First-principles data

GGA-PBE predicts that InGaO3 in Cm has a distance from oxygen to the closest atom in its first coordination shell of 1.897 Å and a distance from oxygen to the furthest atom in its first coordination sphere of 2.226 Å.

r²SCAN predicts that SnPdNiAg in P3m1, #156 has an average Fermi velocity of 4.027 10⁵ m/s.

GGA-PBE predicts that Zr4Mo5Fe3 in C2/m (+2% uniaxial strain along [010]) has a density of states within about 0.4 eV of the Fermi energy of 0.972 states/eV per atom, a degree of spin polarisation around EF of 7.23 %, an E_strain of 3.369 meV atom⁻¹ and an applied uniaxial stress (σ > 0 for tension) of 3.134 GPa.

GGA-PBEsol predicts that NiPtGe2 in Pmc21, #26 (+2.4% biaxial strain in the (001) plane) has a density of states within about 0.2 eV of the Fermi energy of 0.327 states/eV per atom and a mean in-plane normal stress in the tension-positive convention of 3.359 GPa.

MACE-MPA-0 (machine-learned potential) gives PbSiGe2 in P3m1, #156 (-1% biaxial strain in the (11-20) plane) an E_strain of 1.619 meV atom⁻¹ and a mean in-plane normal stress in the tension-positive convention of -0.988 GPa.

GGA-PBEsol gives AlGa3O6 in R-3 (remark: doubtful: it includes the strain energy of another functional's geometry) a heat of formation of -2.2 eV per atom.

PBE0 predicts that Li2TiO3 (lithium metatitanate) in Immm, #71 (+3.38% shear strain between [001] and [100]) has a calculated energy band gap of 4.3 eV.

GGA-PBE gives ZrAl2MgO6 in R32, #155 (at 6 GPa) an atomic volume of 9 Å3/atom.

revPBE+D3(BJ) gives beta′-AgZn in Pm-3m a density of states within about 0.2 eV of the Fermi energy of 0.235 states/eV per atom, an average Fermi velocity of 14.41 10⁵ m/s and an energy relative to the P4/mmm phase of -6.02 meV atom⁻¹.

PET-OMAD-S (machine-learned potential) predicts that ZnSnN2 (zinc tin nitride) in R3m, #160 has an atomic volume of 14 Å3/atom.

GGA-PBE predicts that CsCl-type CoSi in Pm-3m has a density of states within about 0.2 eV of the Fermi energy of 0.839 states/eV per atom, an average Fermi velocity of 2.507 10⁵ m/s, a degree of spin polarisation around EF of -56.72 %, a largest single-site spin moment (m_max) of 0.590 Bohr magnetons and an energy relative to the P213 phase of 203.0 meV atom⁻¹.

DFT-LDA predicts that tetragonal yttrium oxide chloride (+1.12% shear strain between [001] and [100]) has an E_strain of 0.221 meV atom⁻¹ and a shear stress component of 0.401 GPa.

HSE gives ordered InCl0.5I0.5 in Amm2, #38 (+3.6% biaxial strain in the (001) plane, other dimensions held) a calculated energy band gap of 1.8 eV.

DFT-LDA gives TaGe in I41md, #109 a density of states within about 0.2 eV of the Fermi energy of 0.848 states/eV per atom and an average Fermi velocity of 2.417 10⁵ m/s.

GGA-PBE predicts that open-framework elemental silicon (Si24) (-2.4% uniaxial strain along [010]) has an atomic volume of 22 Å3/atom. Measurements on unstrained Si (Fd-3m) find a volume of 20.02 Å³/atom (diffraction).

MACE-MPA-0 (machine-learned potential) gives B6N5As in R32, #155 (remark: doubtful: it includes the strain energy of another functional's geometry) a heat of formation of -0.7 eV per atom.

r²SCAN gives TaNb2TiC4 in P2/m, #10 (+3.6% uniaxial strain along [010]) an atomic volume of 11 Å3/atom.

PET-MAD-S 1.6 (machine-learned potential) predicts that InSc5N6 in P2/m, #10 has a min. optical phonon freq. at Γ (imag. as negative) of 136.0 cm^-1.

r²SCAN predicts that ordered Ta0.5Nb0.5C in C2/m, #12 (+1.6% uniaxial strain along [001]) has a distance from tantalum to the furthest atom in its first coordination sphere of 2.250 Å and an average Poisson strain of -0.388 %.

vdW-DF-cx predicts that NiRuGe2 in Pmc21, #26 (-1.2% biaxial strain in the (001) plane) has a density of states within about 0.2 eV of the Fermi energy of 0.294 states/eV per atom.

GGA-PBE predicts that γ-germanium(IV) nitride (remark: doubtful) has an energy relative to the P63/m phase of 106.2 meV atom⁻¹.

DFT-LDA gives NiAs-type MoN in P63/mmc a density of states within about 0.2 eV of the Fermi energy of 0.458 states/eV per atom and an average Fermi velocity of 7.190 10⁵ m/s.

PET-OMat-S (machine-learned potential) predicts that NiCo2PtSi4 in Pm, #6 (remark: without LO-TO splitting) has an ω_max(Γ) of 438 cm^-1.

GGA-PBEsol gives rock-salt HfN in Fm-3m (remark: without LO-TO splitting) an ω_max(Γ) of 503 cm^-1.

rigid-ion Morse (force field) predicts that Sn3TiO8 in Immm, #71 has an atomic volume of 12 Å3/atom.

GGA-PBE gives AgLaOTe in P3m1, #156 a heat of formation of -1.5 eV per atom.

GGA-PBEsol predicts that GaCuF4 in Cmmm, #65 (at 1 GPa) has a unit-cell edge length a of 6.723 Å, a unit-cell parameter b of 7.194 Å, a lattice constant c of 3.046 Å, a density ρ of 4.718 g/cc, an average nearest-neighbour interatomic distance of 1.967 Å and a ⟨d⟩ from the Ga site to its 6 NNs of 1.960 Å.

SevenNet-l3i5 (machine-learned potential) predicts that AlCuF4 in Cmmm, #65 has a heat of formation of -2.6 eV per atom.

rev-vdW-DF2 gives ScGe2SbS5 in P3m1 a heat of formation of -0.8 eV per atom.

PET-OMAD-S (machine-learned potential) gives Zn4MgCaAs4 in P2/m, #10 (-2.4% biaxial strain in the (001) plane) an E_strain of 9.238 meV atom⁻¹ and a mean in-plane normal stress in the tension-positive convention of -3.214 GPa.

PET-MAD-S 1.6 (machine-learned potential) predicts that a sheet of NbS2Br2 has an average in-plane Young's modulus Y2D of 44.50 N/m.

r²SCAN predicts that MoNbTi2C4 in P2/m, #10 has a density of states within about 0.2 eV of the Fermi energy of 0.361 states/eV per atom.